{"formula": "half-Heusler FeVSb", "case": "on the lattice of NbFeSb", "xc": "r2SCAN meta-GGA", "remark": "without LO-TO splitting", "maximum zone-center phonon frequency (no LO-TO splitting) [cm-1]": 243}
{"formula": "AlGaPSb", "sg": "R3m", "xc": "DFT (PBEsol)", "electronic DOS in a window of about ±0.2 eV centered on the Fermi energy [states/eV per atom]": 0.039}
{"formula": "Cs2AuSbCl6", "sg": "P4/mmm", "case": "at 3 GPa", "xc": "optB88-vdW", "remark": "doubtful", "total density of states (TDOS) at E_F [states/eV per atom]": 0.120}
{"formula": "Ga3Al3NAs5", "sg": "Pmm2", "xc": "DFT (PBE)", "V/N [Å3/atom]": 21}
{"formula": "PdFe5", "sg": "P-3m1", "xc": "MACE-MPA-0 (machine-learned potential)", "heat of formation [eV per atom]": 0.1}
{"formula": "Sr2K5P3", "sg": "Fmmm", "xc": "MACE-MPA-0 (machine-learned potential)", "softest optical mode frequency at q = 0 (negative if unstable) [cm-1]": 47.13}
{"formula": "TaAlLa2O7", "sg": "Cmmm", "xc": "HSE06 hybrid DFT", "calculated electronic band gap [eV]": 2.0}
{"formula": "GeSi4", "sg": "C2/m", "xc": "DFT (PBE)", "d_min(Si–first shell) [Å]": 2.366, "largest Si–ligand distance in the first coordination shell [Å]": 2.417}
{"formula": "Ge2VO4", "sg": "P42/mbc", "xc": "PBE+U", "cell parameter a [Å]": 8.174, "lattice parameter c [Å]": 5.884}
{"formula": "WSeTe", "sg": "P-3m1", "case": "+1% biaxial strain in the (0001) plane", "xc": "r2SCAN+D3(BJ)", "remark": "without LO-TO splitting", "maximum zone-center phonon frequency (no LO-TO splitting) [cm-1]": 282}
{"formula": "Cu2CN2", "sg": "I4/mmm", "case": "-1.5% biaxial strain in the (100) plane", "xc": "DFT (PBEsol)", "mean high-frequency relative permittivity": 6.702, "orientationally averaged refractive index in the long-wavelength limit": 2.589}
{"formula": "SnMnAg2", "sg": "Fm-3m", "xc": "TPSS", "heat of formation [eV per atom]": 0.1}
{"formula": "GaCdCuO3", "sg": "P3m1", "case": "at 12 GPa", "xc": "DFT (PBEsol)", "calculated electronic band gap [eV]": 0.0}
{"formula": "CuAgLi", "sg": "Imma", "xc": "DFT (PBEsol)", "V/N [Å3/atom]": 16}
{"formula": "InSe", "sg": "I4/mcm", "case": "on the lattice of InTe", "xc": "DFT (PBEsol)", "remark": "without LO-TO splitting", "maximum zone-center phonon frequency (no LO-TO splitting) [cm-1]": 213, "experiment": "unstrained InSe (γ (3R), R3m): highest zone-centre phonon = 225 cm⁻¹ (single crystal, A1 nonpolar mode, Raman scattering)"}
{"formula": "face-centered cubic Pd", "xc": "GFN1-xTB (tight binding)", "V/N [Å3/atom]": 16, "experiment": "volume = 14.75 Å³/atom (diffraction)"}
{"formula": "rock-salt ScAs", "sg": "Fm-3m", "case": "+1% biaxial strain in the (001) plane", "xc": "DFT (PBE)", "mass per unit volume [g/cm^3]": 4.738, "mean nearest-neighbour (NN) spacing [Å]": 2.735, "d_min(As–first shell) [Å]": 2.735, "largest As–ligand distance in the first coordination shell [Å]": 2.771, "strain perpendicular to the (001) plane [%]": -0.334}
{"formula": "Zn2HgSSe2", "sg": "Imm2", "xc": "DFT (PBE)", "cell parameter a [Å]": 4.077, "b [Å]": 4.111, "lattice parameter c [Å]": 17.63, "mass per unit volume [g/cm^3]": 5.859, "mean nearest-neighbour (NN) spacing [Å]": 2.473}
{"formula": "Pb2CaBaO6", "sg": "P4/mmm", "case": "on the lattice of BaCaSn2O6", "xc": "DFT-LDA", "mean nearest-neighbour (NN) spacing [Å]": 2.165, "mean bond length between the Pb site and its 6 nearest neighbours [Å]": 2.013}
{"formula": "zinc-blende CdS", "sg": "F-43m", "case": "at 1 GPa", "xc": "DFT-LDA", "calculated electronic band gap [eV]": 1.2, "experiment": "CdS (cubic, F-43m) at ambient pressure: band gap = 2.5 eV (direct)"}
{"formula": "LaCeBr6", "sg": "P-6", "case": "+3% uniaxial strain along [0001]", "xc": "DFT (PBE)", "cell parameter a [Å]": 8.060, "lattice parameter c [Å]": 4.543, "mass per unit volume [g/cm^3]": 4.928, "mean nearest-neighbour (NN) spacing [Å]": 3.107, "d_min(La–first shell) [Å]": 3.114, "largest La–ligand distance in the first coordination shell [Å]": 3.195}
{"formula": "Hf4S2Se3Te3", "sg": "P3m1", "xc": "PBE+D3(BJ)", "remark": "doubtful", "electronic DOS in a window of about ±0.4 eV centered on the Fermi energy [states/eV per atom]": 0.204}
{"formula": "Ti2YCsO6", "sg": "P4/mmm", "xc": "MS2", "calculated lowest direct bandgap [eV]": 2.114}
{"formula": "Mo6PtSi", "sg": "Pm-3", "xc": "r2SCAN meta-GGA", "remark": "doubtful: it includes the strain energy of another functional's geometry", "heat of formation [eV per atom]": -0.2}